Computed values

Formula & Space group & System & measured & Functional & Remark & Magnetic moment [μB per atom] \\
\hline
Fe2Ni3 & Immm & - & Fe0.4Ni0.6 (alloy, Fm-3m): saturation moment per atom = 1.5 μB (magnetisation) & DFT-LDA & - & 1.41 \\
Ag1 Cr1 Te2 (11-20) & R3m & 8.2 Å film & - & DFT-LDA & - & 0.75 \\
MnPd4Zn & P21/m & (010) surface, 4.1 Å film & - & GGA-PBE & not the ground state & 0.81 \\
bcc Fe (001) & Im-3m & 18.4 Å film & - & GGA-PBE & - & 2.36 \\